Simulation summary

* BSe in R$\bar{3}$m, no. 166, freestanding sheet, 2 monolayers: DFT-LDA electron affinity 3.16 eV
* Y$_2$Se$_3$(010) in C2/c, no. 15, 18.0 Å thin film: mBEEF electron affinity 3.70 eV
* NaLiBe$_2$P$_2$(11$\bar{2}$0) in P$\bar{3}$m1, no. 164, 7.3 Å thin film: DFT-LDA electron affinity 3.36 eV
* Mo$_2$S$_3$Te in C2/m, no. 12, freestanding sheet, 2 monolayers: HSE12s electron affinity 4.74 eV
* Bi$_2$Sb$_2$Se$_3$Te$_3$, freestanding sheet: LAK electron affinity 4.64 eV
* SrLaAgSe$_3$(010) in P2$_1$/m, no. 11, 8.5 Å thin film: HISS+SOC electron affinity 2.91 eV
* K$_2$HOBr(100) in P2$_1$/m, no. 11, 6.3 Å thin film: WC electron affinity 1.14 eV
* FrCuO(100) in Cmcm, no. 63, 9.1 Å thin film: r2SCAN meta-GGA electron affinity 1.54 eV
* ThNF(10$\bar{1}$0) in R$\bar{3}$m, no. 166, 3.4 Å thin film: sX-LDA electron affinity 3.76 eV
* MoTe$_2$ in P$\bar{6}$m2, no. 187, freestanding sheet, 4 monolayers: HSE06 hybrid DFT electron affinity 3.75 eV [observed: MoTe2 (P63/mmc): electron affinity 4.14 eV (film, 5.6 nm, UPS valence edge combined with the Tauc gap)]
* Zn$_3$SeTe$_2$(010) in Cc, no. 9, 12.6 Å thin film: r2SCAN meta-GGA electron affinity 3.47 eV
* RbNiBr$_3$(10$\bar{1}$0) in P6$_3$/mmc, no. 194, 18.8 Å thin film: DFT (PBEsol) (remark: not the ground state) electron affinity 4.06 eV
* BaV$_2$O$_6$(010) in C2/m, no. 12, 5.6 Å thin film: DFT (PBEsol) electron affinity 3.95 eV
* Cd$_2$ZnSeTe$_2$(010) in Cmc2$_1$, no. 36, 7.6 Å thin film: HSE06 hybrid DFT electron affinity 3.66 eV
* BeGeN$_2$, (110)-cut slab, ~7 Å thick, indexed on the ordered crystal's axes: r2SCAN meta-GGA electron affinity 3.92 eV
* Mg$_2$BrI$_3$ in Pm, no. 6, freestanding sheet, 3 monolayers: HSEsol electron affinity 2.51 eV